DFT results

crystal  symmetry  system  method  remark  net moment [μB per atom]  observed
FeNi₉Zn₂  P4/mmm, #123  (001) in-plane biaxial strain of -1%  r²SCAN  -  0.64  -
Co₂Pt₃Ni₂  I4mm, #107  -1.2% axial strain in the [110] direction  PBEsol  -  0.84  -
CsVAs2O7  C2  +3% biaxial strain in the (010) plane  vdW-DF-cx  -  0.18  -
barium iron tantalate  P4/mmm, #123  (001) in-plane biaxial strain of +0.8%  r2SCAN+rVV10  not the ground state  0.48  -
CuV3O8  C2/m  -  WC  doubtful: the result may have an error that comes from the set-up or the analysis  0.00  -
PuSi  Fm-3m  -  HSE06  not the ground state  2.53  PuSi (Pnma): saturation moment per atom 0.165 μB (saturation magnetisation)
Mg2LaNi9  R-3m  -  TASK  doubtful  0.24  -
FeCo₃Si₂  C2/m, #12  -  PBEsol  -  0.69  -